tetragonal SnHfS4 [#82]; DFT (LDA) (remark: doubtful: it relaxed to a cell whose proportions differ from the given one's by over 8%); CBM effective mass 0.56 mₑ
trigonal AlScN2 [#156], +2.4% biaxial strain parallel to (0001); DFT (PBEsol); cell volume per atom 12.3 Å3/atom
trigonal AlSrGeH [#156]; DFT (PBEsol); cell length a 4.230 Å; lattice constant c 4.834 Å; D_calc 4.173 g/cm³; average distance from each atom to its closest neighbor 2.121 Å; shortest Sr–neighbor distance in the first coordination shell 2.484 Å; distance from strontium to the furthest atom in its first coordination sphere 2.484 Å [lab value: a = 4.242 Å (295 K, powder X-ray diffraction)]
zincblende gallium phosphide [#216]; DFT (PBEsol); orientationally averaged electronic relative permittivity ε_r,∞ 10.64; static refractive index n(0) averaged over directions 3.261; signed birefringence (n_ε − n_ω) 0.000 [lab value: electronic permittivity = 9.04 (zincblende), refractive index = 3.45 (zincblende, 298 K)]
cubic Y4SeS3 [#221]; DFT (PBEsol); cell volume per atom 21.0 Å3/atom
tetragonal AgBaTeF [#129]; DFT (LDA); cell volume per atom 23.0 Å3/atom
chalcopyrite copper gallium telluride [#122]; DFT (PBEsol); cell volume per atom 26.8 Å3/atom
wurtzite zinc sulfide, +3% biaxial strain parallel to (0001); DFT (PBEsol) (remark: doubtful); in-plane (⊥ c) lattice thermal conductivity at room temperature 28.89 W m⁻¹ K⁻¹; κ_l,avg (300 K, no isotope scattering) 30.88 W m⁻¹ K⁻¹ [lab value: unstrained ZnS (wurtzite, P63mc): thermal conductivity = 27 W/(m K) (in the basal plane)]
Mo2Zr Laves phase, under 10 GPa; DFT (PBEsol); mean density of states in a window of roughly ±0.2 eV centred on E_F 0.525 states/eV per atom; Drude ħω_p (rms average over x, y and z) 5.358 eV; direction-averaged ρλ 10.80 10⁻¹⁶ Ω m²
trigonal Mg2CaSb2 [#164], under 1 GPa; HSE06@PBE; calculated VBM–CBM gap 1.28 eV
hcp lutetium, uniaxial strain ∥ [0001]: +2%, transverse dimensions constant; WC; calculated VBM–CBM gap 0.00 eV [lab value: unstrained Lu (P63/mmc): band gap = 0 eV (a metal, no gap)]
SnSi3 [P-4m2], +0.75% biaxial strain in the (001) plane; DFT (r2SCAN); cell volume per atom 23.6 Å3/atom
w-BN [P63mc], +0.8% biaxial strain in the (11-20) plane; GFN1-xTB (tight binding); directional harmonic mean hole mass ⟨1/m_h*⟩⁻¹ 0.982 mₑ; energy relative to the unstrained structure 2.340 meV/atom; mean in-plane stress σ_∥ (positive = tensile) 7.878 GPa
cubic Hg4TeSe3 [#215]; PET-OMAD-S (machine-learned potential); formation energy per atom -0.18 eV/atom
tetragonal Ag2SrGe2 [#139]; DFT (PBEsol) (remark: without LO-TO splitting); ω_max(Γ) 226 cm-1
tetragonal TiRu2Ta3 [#123]; MACE-MPA-0 (machine-learned potential); formation energy per atom -0.29 eV/atom
β-lithium aluminide, under 20 GPa; DFT (PBEsol); cell length a 5.817 Å; D_calc 2.289 g/cm³; average distance from each atom to its closest neighbor 2.519 Å; shortest Al–neighbor distance in the first coordination shell 2.519 Å; distance from aluminum to the furthest atom in its first coordination sphere 2.519 Å; ΔV/V_0 -22.00 % [lab value: LiAl (δ, cubic, Fd-3m) at ambient pressure: density = 1.725 g/cm³; LiAl (NaTl type, Fd-3m) at ambient pressure: a = 6.376 Å (300 K)]
phi-In2Ag, under 4 GPa; DFT (PBEsol); ΔV/V_0 -5.048 %
TiFe [Pm-3m]; PET-OMAD-S (machine-learned potential); bulk modulus K 186 GPa
WNi [Pm-3m]; optB88-vdW; mean density of states in a window of roughly ±0.2 eV centred on E_F 1.301 states/eV per atom; mean Fermi velocity ⟨v_F⟩ 3.306 10⁵ m/s; Drude ħω_p (rms average over x, y and z) 6.366 eV; direction-averaged ρλ 5.464 10⁻¹⁶ Ω m²
tetragonal WCSi [#107]; DFT (PBEsol); calculated VBM–CBM gap 0.00 eV
trigonal NbAlCO [#156]; MACE-MPA-0 (machine-learned potential); formation energy per atom -0.95 eV/atom
zincblende beryllium telluride, under 1.5 GPa; GW (G0W0@PBE); calculated VBM–CBM gap 2.76 eV [lab value: BeTe (F-43m) at ambient pressure: band gap = 2.8 eV]
cubic V (vanadium) [#229], under 8 GPa; DFT (r2SCAN) (remark: doubtful); dimensionless electron–phonon coupling λ_el-ph 1.725 [lab value: V (Im-3m) at ambient pressure: electron–phonon coupling constant = 0.6 (empirical, from tunnelling, Tc and specific heat)]
C15 Ni2Ca, in the unit cell of YNi2; DFT (PBEsol); mean density of states in a window of roughly ±0.2 eV centred on E_F 0.899 states/eV per atom; highest spin magnetic moment among all atomic sites 0.000 μB; Drude ħω_p (rms average over x, y and z) 3.217 eV; direction-averaged ρλ 11.75 10⁻¹⁶ Ω m²
galena (lead sulfide), +3% biaxial strain parallel to (001); DFT (PBEsol); lowest zone-centre optic mode frequency (negative when imaginary) -49.03 cm-1
CaCu2Si2 [I4/mmm]; DFT (PBEsol); elastic stiffness coefficient c33 186.9 GPa; elastic stiffness coefficient c44 64.89 GPa; Poisson's ratio (Voigt–Reuss–Hill average) 0.257; aggregate compressional wave velocity V_P 6.208 km s⁻¹; polycrystalline transverse sound velocity 3.548 km s⁻¹; Debye temperature Θ_D from the average sound velocity 467.8 K
tetragonal WVC [#119]; DFT (LDA); formation energy per atom -0.20 eV/atom
trigonal MoHfCO [#156], in the unit cell of HfMoCN; DFT (PBEsol); mean density of states in a window of roughly ±0.2 eV centred on E_F 0.401 states/eV per atom; mean Fermi velocity ⟨v_F⟩ 2.491 10⁵ m/s; Drude ħω_p (rms average over x, y and z) 2.566 eV; intraband plasma energy for polarisation parallel to the basal plane 3.065 eV; Drude plasma energy ħω_p along the c axis 0.981 eV; direction-averaged ρλ 20.47 10⁻¹⁶ Ω m²
B6P [R-3m], +2.4% biaxial strain in the (0001) plane, other dimensions held; DFT (PBEsol); average distance from each atom to its closest neighbor 1.791 Å; shortest B–neighbor distance in the first coordination shell 1.757 Å; distance from boron to the furthest atom in its first coordination sphere 1.959 Å
rocksalt scandium phosphide; DFT (LDA); cell volume per atom 17.7 Å3/atom [lab value: volume = 18.74 Å³/atom (diffraction)]
cubic Ga4SbP3 [#215]; r2SCAN+D4; cell volume per atom 21.9 Å3/atom